Computed values

HSE06 hybrid DFT predicts that Rb2Te (space group P-1) has a calculated VBM–CBM gap of 1.82 eV. Experimentally, Rb2Te (phase not stated) has a band gap of 3.3 eV. DFT (PBE) predicts that MnPdAs (space group P4/nmm) has a net spin moment of 1.32 μ_B/atom. r2SCAN+rVV10 gives NiV2Br6 (space group R-3) a mean atomic volume of 24.5 Å³ per atom. r2SCAN meta-GGA predicts that ZrNiBe2 (space group R-3m) has an E_form of -0.32 eV atom⁻¹. r2SCAN meta-GGA gives HfOsSi (space group Ima2) a net spin moment of 0.00 μ_B/atom. r2SCANh gives monoclinic fergusonite lutetium orthoniobate a calculated smallest direct band-gap energy E_g,dir of 5.13 eV, a ρ_calc of 7.78 g/cm^3 and an energy above the convex hull of competing phases of -107 meV per atom. DD-RSH-CAM with spin-orbit coupling predicts that Be5Se3S2 (space group Cmc21) has a calculated VBM–CBM gap of 4.67 eV. r2SCAN+U predicts that Ba5La2Cr2O11 (space group I4/mmm) has a calculated VBM–CBM gap of 0.98 eV. r2SCAN+rVV10 gives CsSb (cesium monoantimonide) (space group P2_12_12_1) a net spin moment of 0.00 μ_B/atom. DFT (PBE) predicts that Ho3W2B10 (space group P2/m) has a G-modulus of 177 GPa and an elastic modulus of 414 GPa. r2SCAN+D4 predicts that Pt3Sb2 (space group Ibam) has a mean atomic volume of 19.1 Å³ per atom. HSE06 hybrid DFT gives In(OH)F2 (space group Cc) a calculated VBM–CBM gap of 4.88 eV. HSE06 hybrid DFT predicts that Rb2Te5 (space group Cmcm) has a calculated smallest direct band-gap energy E_g,dir of 0.66 eV. r2SCAN+U gives YBi3Fe4O12 (space group Pm) a mean atomic volume of 11.8 Å³ per atom. DFT (PBE) predicts that LaPt3 (space group Pm-3m) has a mean atomic volume of 19.0 Å³ per atom. Experiment gives it a volume of 16.91 Å³/atom (diffraction). r2SCAN meta-GGA predicts that Zr2MnOs (space group Fm-3m) has a ρ_calc of 9.88 g/cm^3, a cohesion energy of 5.99 eV atom⁻¹ and a Fermi-level density of states of 0.947 per eV per atom. DFT (PBE) predicts that half-Heusler YAuSn has a net spin moment of 0.00 μ_B/atom. optB86b-vdW predicts that Rb2PdS2 (space group Immm) has a net spin moment of 0.00 μ_B/atom. r2SCAN meta-GGA predicts that TlOCl (thallium(III) oxychloride) (space group R-3m) has a ρ_calc of 7.23 g/cm^3, an energy above the convex hull of competing phases of 18 meV per atom and a cohesion energy of 2.89 eV atom⁻¹. r2SCAN+U gives TlCoF6 (space group Fm-3m) a mean atomic volume of 16.8 Å³ per atom. DFT (PBE) predicts that Zr5Te4 (space group I4/m) has a ρ_calc of 7.02 g/cm^3, an energy above the convex hull of competing phases of -41 meV per atom, a cohesion energy of 5.38 eV atom⁻¹ and a Fermi-level density of states of 0.67 per eV per atom. r2SCAN meta-GGA predicts that CrWMoO6 (space group P312) has a net spin moment of 0.00 μ_B/atom. DFT (PBE) gives BaPtS (space group Pnma) a net spin moment of 0.00 μ_B/atom. r2SCAN+rVV10 predicts that CsMnScTe3 (space group Cmcm) has a maximum on-site magnetic moment of 4.19 Bohr magnetons, a volume magnetization μ_0M of 0.00 T and a magnetic energy difference ΔE = E_other − E_FM (lowest-energy other order) of -81.8 meV per magnetic atom.